Calculated properties

## ZnSiO3 (zinc metasilicate) (C2/m, no. 12), (100) face, 17.6 Å film
HSE06@PBE results
calculated smallest direct gap: 3.328 eV

## N5Sc4Y (C2/m, no. 12)
PBEsol results
mean atomic volume: 12 Å³ per atom

## Ge2HfSi6Ti2Zr (C2, no. 5)
r2SCAN results
ΔH_f: -0.5 eV/atom

## layered hexagonal aluminum nitride, (11-20) face, 9.9 Å film
RPBE results
electron affinity χ: 2.4 eV
observed: AlN (wurtzite, P63mc): electron affinity = 1.9 eV (298 K)

## GeSSe (P3m1), sheet, 1 layer
PBE+D3(BJ) results
average nearest-neighbour interatomic distance: 2.477 Å
vertical height h between the lowest and highest atoms: 2.910 Å
a-axis length: 3.502 Å

## CrMnSe2 (P-3m1, no. 164), (10-10) face, 9.9 Å film
PBE results
remark: not the ground state
workfunction: 4.6 eV

## MgZn3O4 (R3m), (11-20) surface, 4.8 Å film
HSEsol results
calculated smallest direct gap: 3.396 eV
observed: Mg0.25Zn0.75O (alloy, wurtzite, P63mc): band gap = 3.8 eV (film, 300 K, optical absorption)

## rock-salt AlAs (Fm-3m), Zn substituting for Al, 12.5% Zn
PBE results
remark: doubtful: the k-mesh, or the interpolation on it, may be too coarse
DOS near E_F (about ±0.4 eV): 0.424 states/eV per atom

## Ge3Si2Sn (P3m1, no. 156), Al on the Sn site (Al_Sn) (site 1 of 2), 1 in 8
PBEsol results
remark: doubtful
total magnetic moment per cell: 0.029 μB
largest local magnetic moment (spin contribution): 0.001 μB

## Ni2PdPtSi4Ti4 (Pm, no. 6)
MACE-MPA-0 (machine-learned potential) results
mean atomic volume: 14 Å³ per atom

## AsCuSiZr (P4/nmm, no. 129), (100) face, 7.3 Å film
PBEsol results
average nearest-neighbour interatomic distance: 2.481 Å
slab thickness between the outermost nuclei: 5.988 Å
shortest interatomic distance: 2.373 Å

## TaNbC (P3m1)
r2SCAN results
lowest zone-center optical phonon frequency (negative if imaginary): 143.9 cm⁻¹

## Al2NbO12Sr4Ta (I4/mmm, no. 139)
PBEsol results
remark: doubtful
m_e*: 0.40 m0

## Al2NP (R3m, no. 160), neutral P-site vacancy (V_P), under +0.75% of biaxial strain in the (0001) plane (on the ordered crystal's own axes), 28-atom cell, from the pure elements
PBEsol+D3(BJ) results
remark: doubtful: it includes the strain energy of another functional's geometry
defect formation energy: 1.8 eV

## As2Ga6PSb3 (Pm, no. 6), neutral P interstitial (P_i), 24-atom cell
PBE results
maximum atomic displacement in the host lattice: 1.117 Å

## MgZnAl4O8 (F-43m), neutral Al vacancy, 28-atom cell, from the pure elements
PBE results
defect formation energy: 11.5 eV

## CoMnN2 (R3m, no. 160), (11-20) face, 8.9 Å film
SevenNet-l3i5 (machine-learned potential) results
surface energy per unit area: 1.1 J/m^2

## MgSe2Zn (P6_3mc, no. 186), (10-10) face, 3.6 Å film
PBE results
average nearest-neighbour interatomic distance: 2.427 Å
slab thickness between the outermost nuclei: 2.476 Å
shortest interatomic distance: 2.390 Å

## CoO2Pt delafossite, (11-20) face, 5.6 Å film
PBEsol results
workfunction: 4.9 eV

## MgOSe (R3, no. 146), N on the O site (N_O) (site 2 of 2), 1 in 8
PBE results
ΔE_sub: 3.8 eV

## rutile titania (P4_2/mnm, no. 136), (110) face, 6.4 Å film
PBE results
calculated bandgap energy: 2.5 eV
observed: bulk TiO2 (rutile, P42/mnm): band gap = 3.0 eV

## CdHg4S5 (Imm2), (100) surface, 4.2 Å film
PBEsol results
ionization energy: 5.6 eV

## Ni3Sn4 (C2/m, no. 12), (001) face, 15.3 Å film
PBE results
DOS near E_F (about ±0.2 eV): 0.593 states/eV per atom

## Al6LuTh (P-6m2, no. 187), neutral Lu antisite on the Al site (Lu_Al) (12-fold site), 24-atom cell, from the pure elements
r2SCAN results
defect formation energy: 1.1 eV